According to r2SCAN+SOC, As substituting for Ge in Ti2Co3Ge (P63/mmc) (1 in 6) has a density of electronic states g(E) within roughly 0.4 eV on either side of the Fermi level of 1.023 states/eV per atom.

At the r²SCAN level, Sn substituting for In (12-fold site) in CeIrIn5 (P4/mmm) (1 in 20) shows a density of electronic states g(E) within roughly 0.4 eV on either side of the Fermi level of 0.558 states/eV per atom, a DOS spin polarization near E_F of 29.45 %, a net spin magnetisation per cell of 4.004 μ_B and a largest atomic spin magnetic moment of 0.885 μ_B.

At the vdW-DF2 level, a Cl substitutional on S (site 5 of 5) in Sn4S5SeTe2 (Pm) (1/10 substitution) shows a density of electronic states g(E) within roughly 0.4 eV on either side of the Fermi level of 0.280 states/eV per atom.

At the r²SCAN level, a Nb substitutional on Ta in Ta2Co (I4/mcm) (1/16 substitution) shows a density of electronic states g(E) within roughly 0.4 eV on either side of the Fermi level of 0.874 states/eV per atom.

At the r2SCAN+rVV10+SOC level, Ba2YS3 (C2/m) shows a density of electronic states g(E) within roughly 0.4 eV on either side of the Fermi level of 0.313 states/eV per atom.

According to PBEsol+SOC, a neutral As antisite on the Ir site in ZrIrAs (P31m) (cell size N_atoms = 27) has a density of electronic states g(E) within roughly 0.4 eV on either side of the Fermi level of 0.549 states/eV per atom.

According to HSE06, W2Al5 (P4/mbm) has a density of electronic states g(E) within roughly 0.4 eV on either side of the Fermi level of 0.343 states/eV per atom.

At the r2SCAN+SOC level, Mg2LaAg (F-43m) shows a density of electronic states g(E) within roughly 0.4 eV on either side of the Fermi level of 0.581 states/eV per atom.

At the r²SCAN level, a neutral Mg antisite on the Al site in Ca3Mg2Al (P2/m) (cell size N_atoms = 48) shows a density of electronic states g(E) within roughly 0.4 eV on either side of the Fermi level of 0.656 states/eV per atom.

According to r2SCAN+SOC, a Sn substitutional on Ga (site 2 of 3) in MgLa2Zn3Ga4 (C222) (1/12 substitution) has a density of electronic states g(E) within roughly 0.4 eV on either side of the Fermi level of 0.304 states/eV per atom.

Experimentally, MnPt5P (P4/mmm) has an ordered moment of 3.051 μB (for Mn, 9 K, powder neutron diffraction). At the BEEF-vdW level, MnPt5P (P4/mmm) shows a density of electronic states g(E) within roughly 0.4 eV on either side of the Fermi level of 0.451 states/eV per atom, a DOS spin polarization near E_F of 33.17 % and a largest atomic spin magnetic moment of 3.933 μ_B.

At the r2SCAN+SOC level, a neutral Zr monovacancy in ZrTa2 (Fd-3m) (cell size N_atoms = 24) shows a density of electronic states g(E) within roughly 0.4 eV on either side of the Fermi level of 1.262 states/eV per atom.